Computed values

crystal, symmetry, case, lab value, functional, result
N2SrTi, "P4/nmm, tetragonal", -, "band gap 1.63 eV (polycrystal, optical absorption edge)", GW (G₀W₀@r2SCAN), theoretical smallest direct gap 1.91 eV; theoretical electronic band gap E_g with SOC included 1.90 eV; theoretical min. direct gap (incl. SOC) 1.90 eV
BeCu2SnTe4, "I-4, tetragonal", -, -, GW (G₀W₀@HSE06), theoretical smallest direct gap 1.21 eV; theoretical electronic band gap E_g with SOC included 0.85 eV; theoretical min. direct gap (incl. SOC) 1.02 eV
PdSe, "P4_2/mbc, tetragonal", on the r2SCAN structure, -, G₀W₀@HSE06, theoretical smallest direct gap 1.04 eV
Na3NpF8, I4/mmm, -, -, HSE06, theoretical smallest direct gap 3.37 eV
As2CuGa3Se2, "P-4m2, tetragonal", -, -, GW (G₀W₀@HSE06), theoretical smallest direct gap 1.27 eV; theoretical electronic band gap E_g with SOC included 1.23 eV; theoretical min. direct gap (incl. SOC) 1.23 eV
AuCa2Sb, "Fm-3m, cubic", -, -, GW (G₀W₀@r2SCAN), theoretical smallest direct gap 0.57 eV; theoretical electronic band gap E_g with SOC included 0.18 eV; theoretical min. direct gap (incl. SOC) 0.18 eV
half-Heusler CoSbZr, "F-43m, cubic", -, -, revTPSS, theoretical smallest direct gap 1.76 eV
paraelectric SbSI, Pnma, -, "smallest direct gap 1.88 eV (paraelectric, along c, 298 K, E parallel to c, absorption edge)", revTPSS, theoretical smallest direct gap 1.78 eV
LiCu3TiS4, P-43m, on the r2SCAN structure, -, G₀W₀@r2SCAN, theoretical smallest direct gap 3.06 eV
marcasite-type RuSb2, Pnnm, on the r2SCAN structure, "smallest direct gap 0.79 eV (orthorhombic marcasite-type, single crystal, along c, infrared reflectivity)", G₀W₀@HSE06, theoretical smallest direct gap 0.91 eV